LaInGe (No. 194) | PBEsol | resistivity times mean free path, ρλ (mean over directions) 36.40 10⁻¹⁶ Ω m² | resistivity times mean free path, ρλ (in the basal plane) 34.72 10⁻¹⁶ Ω m² | resistivity times mean free path, ρλ (along c) 40.29 10⁻¹⁶ Ω m² | Poisson's ratio (Hill average) 0.279 | longitudinal speed of sound in a polycrystal 3.902 km/s | transverse speed of sound in a polycrystal 2.160 km/s
B2 ScAg (No. 221) | rev-vdW-DF2 | density of states within about 0.2 eV of the Fermi level 0.838 states/eV per atom | mean Fermi velocity 4.336 10⁵ m/s
GaAl2N3 (No. 139), +1% uniaxial strain parallel to [100] | PBE | calculated band gap 2.53 eV; vs measured: GaAl2N3 (alloy, P63mc): band gap = 4.87 eV (film, optical transmittance and reflectance)
zinc-blende CdS (F-43m) | LDA | Poisson's ratio (Hill average) 0.376 | longitudinal speed of sound in a polycrystal 4.295 km/s | transverse speed of sound in a polycrystal 1.912 km/s | elastic Debye temperature 222.4 K; vs measured: CdS (P63mc): Poisson's ratio = 0.38, Debye temperature = 219 K; CdS (wurtzite, P63mc): longitudinal speed of sound = 4.24 km/s, transverse speed of sound = 1.84 km/s
wurtzite GaN (P63mc), -2% uniaxial strain along [0001] | PBEsol (remark: doubtful) | mean transverse strain 0.423 %
GaAlPSb (No. 25), -3.6% strain along the [010] axis, no transverse cell relaxation | HSE06 | calculated smallest direct gap 0.772 eV
InB3N4 (No. 215), biaxial ε∥ = -0.75%, (001) plane | PBEsol | Poisson's ratio (Hill average) 0.274 | longitudinal speed of sound in a polycrystal 9.584 km/s | transverse speed of sound in a polycrystal 5.344 km/s | elastic Debye temperature 889.7 K
rutile SnO2, +1% strain along the [001] axis, no transverse cell relaxation | AM05 | lowest optical phonon at the zone centre (negative if imaginary) 60.84 cm⁻¹
zinc blende BeSe (No. 216), P = 10 GPa | GW (G₀W₀@PBE) | calculated smallest direct gap 6.417 eV; vs measured: BeSe (zincblende, F-43m) at ambient pressure: smallest direct gap = 5.5 eV (direct gap at zone centre)
CaGa2 (No. 166), with the lattice vectors of CaSi2 | AM05 | density of states within about 0.2 eV of the Fermi level 0.758 states/eV per atom | mean Fermi velocity 5.411 10⁵ m/s
PtS (P42/mmc) | PBEsol | shear modulus (Hill average) 33.79 GPa | Young's modulus (Hill average) 94.31 GPa | elastic constant C11 212.7 GPa | elastic constant C12 66.41 GPa | elastic constant C13 140.7 GPa
NaN3 (R-3m), started as R3m | PBEsol | energy of formation -0.18 eV/atom; vs measured: formation enthalpy = 21.7 kJ/mol (298.15 K)
BaFBr (No. 129), with the lattice vectors of BaFCl | PBE | mean electron mass 0.51 m_e
HfWC (No. 156) | PET-MAD-S 1.6 (machine-learned potential) | bulk modulus 234 GPa
GeC (No. 166), +3% uniaxial strain parallel to [1-100] | PET-MAD-S 1.6 (machine-learned potential) | volume 12.5 Å³/atom
nitratine (NaNO3) (No. 167) | PBEsol | lattice constant a 5.113 Å | lattice constant c 16.44 Å | density 2.275 g/cm³ | mean distance to the nearest neighbour 1.488 Å | mean distance from Na to its 6 nearest neighbours 2.395 Å; vs measured: a = 5.07, c = 16.829 Å (nitratite), density = 2.26 g/cm³ (293 to 298 K)